K7SrLu2B15O30 (R32): calculated and measured properties

### Volume
| source | value | notes |
|---|---|---|
| r2SCAN | 13.65 Å³/atom | calculated |
| experiment | 13.61 Å³/atom | 296 K, diffraction |